DFT results

| formula | symmetry | system | functional | cell volume per atom [Å^3/atom] | experiment |
|---|---|---|---|---|---|
| MoZn3 | P4/mmm | - | vdW-DF3-opt2 | 14 | - |
| NbZn₂Ga | P4/mmm, tetragonal | -0.75% uniaxial strain along [100] | PET-OMat-S (machine-learned potential) | 15 | - |
| double perovskite Ba₂MgTeO₆ | - | - | GGA-PBEsol | 13 | - |
| Sc₂InAlN₄ | R3m, rhombohedral | - | r²SCAN | 11 | - |
| CsSrInBr₆ | P312, trigonal | - | vdW-DF3-opt2 | 41 | - |
| Ag₂AuTlTiS₄ | P4̄2m, tetragonal | - | vdW-DF-cx | 25 | - |
| PbB₂HfS₆ | R3̄, rhombohedral | - | MS-B86bl | 22 | - |
| AgSb | P21/m | - | r²SCAN | 22 | - |
| SrLaAg₂Si₂ | P3̄m1, trigonal | - | GGA-PBEsol | 24 | - |
| TaNbW₂Mo₈ | P1̄, triclinic | - | r²SCAN | 16 | - |
| Cu₂ZnSiO₄ | C2/m, monoclinic | - | r²SCAN | 10 | - |
| Zn5S3TeSe | P1 | - | SOGGA11 | 23 | - |
| Rb2CaThO4 | P2/m | +3.6% biaxial strain in the (010) plane | MS1 | 20 | - |
| Cs₅AuO₂Te | P4/mmm, tetragonal | - | r²SCAN | 39 | - |
| c-zirconium(IV) nitride | - | +2% biaxial strain in the (001) plane | PET-OMat-S (machine-learned potential) | 11 | unstrained Zr3N4 (I-43d): volume = 10.94 Å³/atom (diffraction) |
| Li2BaCaP2 | P-3m1 | - | MACE-MPA-0 (machine-learned potential) | 22 | - |